DFT results

[DFT-PBEsol] TiMoC2 (space group R3m): formation energy = -0.58 eV/atom
[DFT-HSE06] iridium diboride (space group Pmmn): volume = 9.4 Å³/atom
[DFT-r2SCAN] Ti3Ta2NbW3Al3 (space group Imm2) (remark: doubtful: differences from other cells or methods may come from unequal k-meshes, smearings or other settings): highest zone-centre vibration of the computed cell = 346.0 cm⁻¹
[DFT-HSE06] Zr2AuCu (space group P4/mmm) (remark: without LO-TO splitting): highest zone-center phonon = 198 cm-1
[DFT-r2SCAN] Sn2GeSi (space group Pmm2), -1.5% uniaxial strain along [010]: lattice constant a = 4.245 Å, lattice constant b = 4.233 Å, lattice constant c = 6.148 Å, density = 5.082 g/cm³, mean distance to the nearest neighbour = 2.551 Å, shortest distance from Sn to its first shell of neighbours = 2.594 Å
[DFT (LDA)] Al4AsSbBi2 (space group P2/m), at 1.5 GPa: density of states within about 0.2 eV of the Fermi level = 0.429 states/eV per atom
[optB88-vdW] TiAg2 (space group P6/mmm): volume = 17.3 Å³/atom
[DFT-r2SCAN] Pd2Ag2Al (space group I4/mmm): volume = 15.5 Å³/atom
[rev-vdW-DF2] PdNiInSn (space group F-43m): density of states within about 0.2 eV of the Fermi level = 0.350 states/eV per atom, mean Fermi velocity = 7.691 10⁵ m/s
[r2SCAN50+SOC] GeS2 (space group P41212): volume = 23.3 Å³/atom [measured: GeS2 (I-42d): volume 22.88 Å³/atom (diffraction)]
[GW (G0W0@r2SCAN)] Ba2ZnSeO6 (space group Fm-3m): computed smallest direct gap = 1.347 eV
[GFN1-xTB (tight binding)] SnGeSi (space group P3m1), +1% biaxial strain in the (0001) plane: lowest optical phonon at the zone centre (negative if imaginary) = 31.16 cm⁻¹
[LC-ωPBE] K2NaLiZn2Se4 (space group C222): computed band gap = 7.24 eV
[r2SCAN+D3(BJ)] SnBiTe3 (space group R-3): electron effective mass = 0.10 m_e
[r2SCAN+SOC] ZnGePAs (space group R3m), at 1 GPa: density of states within about 0.2 eV of the Fermi level = 0.042 states/eV per atom
[optB88-vdW] ZrSiCSn (space group P3m1) (remark: doubtful: it includes the strain energy of another functional's geometry): formation energy = 0.45 eV/atom
[PET-OMAD-S (machine-learned potential)] Ag2Pt5Cu (space group I4/mmm): formation energy = 0.01 eV/atom
[DFT-PBEsol] Ta4Mo (space group R-3m): density of states within about 0.2 eV of the Fermi level = 1.053 states/eV per atom, shear modulus (Hill average) = 72.56 GPa, Young's modulus (Hill average) = 196.2 GPa, elastic constant C11 = 310.1 GPa, elastic constant C12 = 181.8 GPa, elastic constant C13 = 167.7 GPa
[PET-OMat-S (machine-learned potential)] OsGa (space group Pm-3m), on the lattice of FeGa (remark: without LO-TO splitting): highest zone-center phonon = 281 cm-1
[DFT-HSE06] SrSn4Se2S3 (space group Immm), on the lattice of SrPb4Se2S3: computed band gap = 0.70 eV
[PET-OMat-S (machine-learned potential)] Y2MnFe3Al4C2 (space group Fmmm): formation energy = -0.36 eV/atom
[DFT-r2SCAN] WMo2Re (space group P4/mmm): volume = 15.5 Å³/atom
[DFT (LDA)] VW2N3 (space group Cm) (remark: doubtful: it includes the strain energy of another functional's geometry): formation energy = -0.94 eV/atom
[rSCAN] HfPtCuZn (space group F-43m) (remark: doubtful: it includes the strain energy of another functional's geometry): formation energy = -0.61 eV/atom
[MS-PBEl] Sn3SiGe4 (space group Amm2): volume = 27.2 Å³/atom
[TM] Al6PAs5 (space group P-4m2), at 2 GPa: volume = 21.7 Å³/atom
[DFT-HSE06] Pt6Al2B (space group Fm-3m): density of states within about 0.2 eV of the Fermi level = 0.361 states/eV per atom
[DFT-HSE06] B2Al2NP3 (space group C2): electron effective mass = 0.29 m_e
[DFT-r2SCAN] Ba4Sc4As3P (space group I4mm): formation energy = -1.11 eV/atom
[PET-OMAD-S (machine-learned potential)] ZnGa4As4S (space group R3m) (remark: without LO-TO splitting): highest zone-center phonon = 335 cm-1
[DFT-PBEsol] Sr2BiI (space group R-3m): elastic constant C13 = 15.21 GPa, elastic constant C33 = 29.43 GPa, elastic constant C44 = 14.88 GPa, Poisson's ratio (Hill average) = 0.255, longitudinal speed of sound in a polycrystal = 2.754 km/s, transverse speed of sound in a polycrystal = 1.579 km/s
[DFT-r2SCAN] Ca3BPO3 (space group P6_3/mmc): lowest optical phonon at the zone centre (negative if imaginary) = 83.24 cm⁻¹, mean electronic relative permittivity = 4.562, long-wavelength refractive index (mean over directions) = 2.136, birefringence (extraordinary less ordinary index) = -0.118